Br6Pb2Sn in R-3m, 2 GPa / HSE / calculated energy band gap: 2.74 eV
Ga3Ge2RuSc3 in P-62m / HSE / calculated energy band gap: 0.00 eV
AsBa2Cs2Sb in P4mm, 0.5 GPa / r²SCAN / calculated energy band gap: 1.41 eV
wurtzite TeZn in P6_3mc / GW (G₀W₀@r2SCAN) / calculated energy band gap: 2.49 eV; vs experiment: TeZn (P63mc): band gap = 2.3 eV (nanostructure, micro-photoluminescence of single nanowires at room temperature)
GePb2SSe5 in P3m1 / r²SCAN / calculated energy band gap: 0.00 eV
Mg2PbSnTe4 in P2/m / HSE / calculated energy band gap: 0.22 eV
rock-salt SSr / LDA+SOC / calculated energy band gap: 2.29 eV; vs experiment: band gap = 4.3 eV (face-centred cubic)
La6InAgZn4 in I4/mmm, -2.4% uniaxial strain along [001] / HSE12 / calculated energy band gap: 0.00 eV